DFT results

When Cd4MnTe5 (alloy, F-43m) is measured, the band gap is 1.72 eV (UV-visible-NIR absorption edge). Calculations on Cd4MnTe5 (#82) with hybrid DFT (HSE06) yield a computed energy gap of 1.9 eV.
Calculations on hexagonal FeInO3 with HSEsol yield a computed direct gap E_g^dir of 3.02 eV, a ρ of 6.34 g/cc and an energy above the convex hull of competing phases of 13 meV per atom.
With HISS, we obtain for MgCdSi2As4 (#82) a band gap calculated with HISS of 2.14 eV and a computed difference between the lowest direct and fundamental band gaps (E_dir − E_g) in HISS of 0.00 eV.
With r²SCAN+U, we obtain for Y2Cr2O7 (#227) a min. optical phonon freq. (Γ point) of 30 cm⁻¹.
With r²SCAN+rVV10, we obtain for USbSe4 (#11) (remark: the magnetic order is undecided) a maximum magnetic moment on an individual atom of 1.61 μ_B, a net magnetization of 0.00 T, a magnitude of the spin polarization at the Fermi level of 0.00 % and an energy change from FM to the most stable non-FM ordering of -2 meV per magnetic atom.
Calculations on Tm3Cu3Sb4 (#220) with DFT (r2SCAN) yield a ρ of 9.25 g/cc and an energy above the convex hull of competing phases of 7 meV per atom.
Calculations on Lu2CoAl4Ge2 (#139) with DFT (r2SCAN) yield a magnetic moment of 0.0 μB per atom.
Calculations on ErIn(BO3)2 (R-3) with DFT (r2SCAN) (remark: 4f moments left out) yield a magnetic moment of 0.0 μB per atom.
With DFT (r2SCAN), we obtain for Tb2PdAl4Ge2 (#139) (remark: 4f moments left out) a magnetic moment of 0.0 μB per atom.
Calculations on In2TiO5 (indium titanate) (#62) with DFT (r2SCAN) yield a formation energy of -2.4 eV/atom.
Calculations on V2Fe3Pt3 (Pmmm) with DFT (r2SCAN) yield a computed energy gap of 0.0 eV.
Calculations on Gd8Lu7VO24 (#2) with DFT (r2SCAN) (remark: the magnetic order is undecided) yield a maximum magnetic moment on an individual atom of 6.85 μ_B, a net magnetization of 0.56 T and an energy change from FM to the most stable non-FM ordering of -5 meV per magnetic atom.
Calculations on Ti3NbIr2 (#99) with DFT (r2SCAN) yield a cell volume per atom of 16 A^3/atom.
With r²SCAN+DMFT at 600 K with a fixed double counting, paramagnetic, we obtain for FeCo3B4 (#6) (double counting: fixed, kelvin: 600) a DMFT-calculated electronic gap of the paramagnet of 0.0 eV.
Calculations on KAg6Se4 (#139) with DFT (r2SCAN) yield a formation energy of -0.3 eV/atom.
With RPBE, we obtain for NbPd6Al (#123) (remark: −1.76 eV on another face) a S adsorption energy (RPBE) of -2.121 eV.